Calculated properties

| Formula | Symmetry | Case | Theory | Result | measured |
|---|---|---|---|---|---|
| tetragonal Mn<sub>2</sub>AlGa | P4/mmm | - | LDA | DOS near E<sub>F</sub> (about ±0.4 eV) 0.556 states/eV per atom; spin polarization P close to the Fermi level -37.91 %; highest spin moment of any atom 2.565 μB | - |
| orthorhombic NiIrGe<sub>2</sub> | Pmc2<sub>1</sub> | m/n superlattice, m = 1, n = 1 | optB86b-vdW | optical reflectivity at a wavelength of 589 nm 50.69 %; refractive index at 589 nm 3.577; optical constant k at λ = 589 nm 2.841; refractive index at 193 nm 1.589; optical constant k at λ = 193 nm 2.569 | - |
| monoclinic SiGe | P2<sub>1</sub> | m/n superlattice, m = 2, n = 2 | HSEsol | calculated energy band gap 1.11 eV | Si0.5Ge0.5 (alloy, amorphous): optical gap 1.43 eV (film, hydrogenated a-Si,Ge:H, about 50 at.% Ge, magnetron sputtered, Tauc plot) |
| orthorhombic Zr<sub>2</sub>WSiGe | Pmc2<sub>1</sub> | m/n superlattice, m = 2, n = 2 | TPSS | DOS near E<sub>F</sub> (about ±0.4 eV) 0.356 states/eV per atom | - |
| FeB-type zirconium monogermanide | - | - | vdW-DF3-opt1 | DOS near E<sub>F</sub> (about ±0.4 eV) 0.338 states/eV per atom | - |
| tetragonal TiAu<sub>2</sub> | I4/mmm | - | vdW-DF-cx | net magnetization 0.11 μB/atom | - |
| NiAs-type BaO | P63/mmc | - | LDA | C<sub>44</sub> 29.58 GPa; ν<sub>H</sub> 0.331; v<sub>L</sub> (polycrystal) 4.388 km/s; polycrystalline shear wave velocity 2.206 km/s; Debye temperature (elastic) 274.9 K | BaO (Fm-3m): Poisson's ratio 0.297 (isotropic average of measured elastic constants), Debye temperature 320 K; BaO (rock salt, Fm-3m): longitudinal speed of sound 4.489 km/s (280 K, adiabatic, Hill average of single-crystal constants, ultrasonic pulse), transverse speed of sound 2.473 km/s (280 K, adiabatic, Hill average of single-crystal constants, ultrasonic pulse) |
| trigonal Au<sub>3</sub>PdIn | P3m1 | - | GGA-PBEsol | DOS near E<sub>F</sub> (about ±0.4 eV) 0.350 states/eV per atom | - |
| tetragonal ZnIn<sub>2</sub>GeAs<sub>2</sub>P<sub>2</sub> | P-42<sub>1</sub>m | m/n superlattice, m = 2, n = 2 | PET-MAD-S 1.6 (machine-learned potential) | volume 24.0 Å³/atom | - |
| trigonal CaMgZn<sub>2</sub>O<sub>2</sub>S<sub>2</sub> | P3m1 | m/n superlattice, m = 1, n = 1 | HSE | calculated energy band gap 3.20 eV | - |
| SrAsH | R3m | - | HSE | volume 22.4 Å³/atom | - |
| rhombohedral NbMoS<sub>4</sub> | R3m | m/n superlattice, m = 2, n = 2 | r2SCAN+rVV10 | ΔH<sub>f</sub> -1.16 eV atom⁻¹ | - |
| orthorhombic AgIn<sub>3</sub>SbAsSe<sub>2</sub> | Pmm2 | m/n superlattice, m = 1, n = 1 | GGA-PBEsol | ΔH<sub>f</sub> -0.23 eV atom⁻¹ | - |
| cubic titanium (Ti) | Im-3m | - | MS-B86bl | DOS near E<sub>F</sub> (about ±0.4 eV) 2.256 states/eV per atom | - |
| FeReAu2Ga4 | P2/m | 2 + 2 superlattice | r²SCAN | DOS near E<sub>F</sub> (about ±0.4 eV) 0.449 states/eV per atom; spin polarization P close to the Fermi level -23.60 %; highest spin moment of any atom 2.721 μB | - |
| rhombohedral CsScO<sub>2</sub> | R-3m | - | GGA-PBEsol | calculated energy band gap 2.13 eV | - |